Computed values

GGA-PBE gives ordered Sn0.5Ge0.5 [P6_3mc] a C44 of 24.17 GPa. PET-MAD-S 1.6 (machine-learned potential) gives Cu2 Hg3 Pt3 [P4mm] (under biaxial strain of +0.5% in the (001) plane) a strain energy per atom of 0.262 meV atom⁻¹ and an average in-plane stress (σxx + σyy)/2 (tensile > 0) of 0.489 GPa. GGA-PBEsol gives Ba2TiVS6 [P-3m1] (+1.5% biaxial strain in the (0001) plane) a lattice parameter a of 6.761 Å, a c lattice constant of 5.546 Å, a density of 4.279 g/cm3, a ⟨dNN⟩ of 2.569 Å, a min. Ba–1NN distance of 3.350 Å and a d_max from Ba to its first coordination shell of 3.439 Å. GFN1-xTB (tight binding) predicts that GaAlAs2 [P3m1] (+4.5% biaxial strain in the (0001) plane) has a volume per atom of 24.4 Å^3/atom. RPBE gives CaCu5-type YCu5 a volume per atom of 15.6 Å^3/atom. Experiment gives YCu5 (P6/mmm) a volume of 14.81 Å³/atom (diffraction). HSE06@PBE gives Ga1 Nb1 O4 [Pmc2_1] a calculated band gap Eg of 4.32 eV. r²SCAN predicts that Ce1 Sn3 [Pm-3m] has a volume per atom of 25.8 Å^3/atom. In experiments on it, the volume is 26.14 Å³/atom (diffraction). GGA-PBE gives C2 Si1 Ta1 [P6_3mc] (remark: doubtful: it includes the strain energy of another functional's geometry) an E_form of 0.08 eV atom⁻¹. GGA-PBEsol predicts that cubic perovskite KPbBr3 has a volume per atom of 40.2 Å^3/atom. SevenNet-0 (machine-learned potential) predicts that ordered PtS0.5Se1.5 [P-1] (remark: doubtful: it includes the strain energy of another functional's geometry) has a relative energy E_rel (reference: Pm ordering) of -1.238 meV atom⁻¹. GGA-PBEsol gives B2 Mg1 Se6 Sr2 [C2/m] (remark: without LO-TO splitting) a maximum zone-center phonon frequency (no LO-TO splitting) of 755 cm^-1. HSEsol gives an ultrathin sheet of Se2 Sn1 (with the lattice vectors of SnS2) a calculated band gap Eg of 1.26 eV. GGA-PBE predicts that ordered AlAs0.6Sb0.4 [Imm2] has a harmonic mean of the directional hole effective masses of 0.313 mₑ. r²SCAN gives SrPdGa3 [Cmcm] (+1% uniaxial strain along [100]) a calculated band gap Eg of 0.00 eV. HSE06@PBE gives Ge1 I3 Tl1 [P2_1/m] a calculated band gap Eg of 2.58 eV. revTPSS gives Pb4 Se1 Sn1 Te4 [R3m] an E_form of -0.41 eV atom⁻¹. rVV10 gives Re1 S4 W1 [P-6m2] an E_form of -0.62 eV atom⁻¹. GGA-PBEsol gives TiTa2Si6 [C222] a calculated band gap Eg of 0.00 eV. vdW-DF-cx gives gamma-MgH2 [Pbcn] (-1% biaxial strain in the (001) plane) a volume per atom of 10.0 Å^3/atom. Measurements on unstrained MgH2 (P42/mnm) find a volume of 10.27 Å³/atom (diffraction). GGA-PBE gives ZrTiGe2 [R-3m] (-0.8% uniaxial strain along [0001]) a lattice parameter a of 3.828 Å, a c lattice constant of 17.96 Å, a density of 6.215 g/cm3, a ⟨dNN⟩ of 2.640 Å, a min. Ti–1NN distance of 2.610 Å and a d_max from Ti to its first coordination shell of 2.610 Å. PBE+D3(BJ) predicts that rock-salt AgCl has an average high-frequency dielectric constant of 5.262, an orientationally averaged refractive index in the long-wavelength limit of 2.294 and a birefringence Δn (ne − no) of 0.000. In the lab, AgCl (Fm-3m) shows an electronic permittivity of 3.97 and a refractive index of 1.9803 (at 10000 nm, 297.05 K). r²SCAN predicts that Nb1 Re1 Se8 W2 [P3m1] (remark: doubtful: it includes the strain energy of another functional's geometry) has an E_form of -0.56 eV atom⁻¹. LAK gives Nb1 O8 Ti3 [Pmm2] an electronic density of states near the Fermi level (within about 0.4 eV) of 0.478 states/eV per atom. GGA-PBEsol predicts that C2 Mo3 V1 [Pc] (under biaxial strain of -1% in the (001) plane) has a d_max from Mo to its first coordination shell of 2.114 Å and an out-of-plane strain normal to (001) of 0.864 %. GGA-PBEsol predicts that Ba1 O6 Sn1 Zr2 [Pmm2] (under biaxial strain of -1% in the (001) plane) (remark: doubtful) has a harmonic mean of the directional hole effective masses of 2.446 mₑ. r²SCAN gives Bi1 Cu4 In1 [P-6m2] (under an applied pressure of 4 GPa) an electronic density of states near the Fermi level (within about 0.2 eV) of 0.296 states/eV per atom. HSE gives O9 Pb1 Ta2 Y2 [I4/mmm] (under an applied pressure of 4 GPa) a calculated band gap Eg of 3.19 eV. GGA-PBEsol gives Al3 Ga2 In1 P6 [Cm] (uniaxial strain ε = -1.6% along [001]) a harmonic mean of the directional hole effective masses of 0.278 mₑ, a strain energy per atom of 1.388 meV atom⁻¹ and an axial stress under uniaxial loading (tensile positive) of -1.260 GPa. PBE+D3(BJ) gives Ga2 N1 P1 [P-6m2] a volume per atom of 19.6 Å^3/atom. GGA-PBEsol gives CaCu5-type LaNi5 (under biaxial strain of -0.8% in the (0001) plane) a volume per atom of 13.5 Å^3/atom. In experiments on unstrained LaNi5 (P6/mmm), the volume is 14.42 Å³/atom (diffraction). GGA-PBE gives Ga2 In1 N3 [R3] a lattice parameter a of 5.787 Å, a c lattice constant of 16.31 Å, a density of 6.241 g/cm3, a ⟨dNN⟩ of 1.999 Å, a min. Ga–1NN distance of 1.941 Å and a d_max from Ga to its first coordination shell of 2.046 Å. GGA-PBEsol gives Co2 Fe4 Ni1 Pt1 [Amm2] (uniaxial strain ε = -2.4% along [100]) a magnetic moment of 1.87 μB/atom.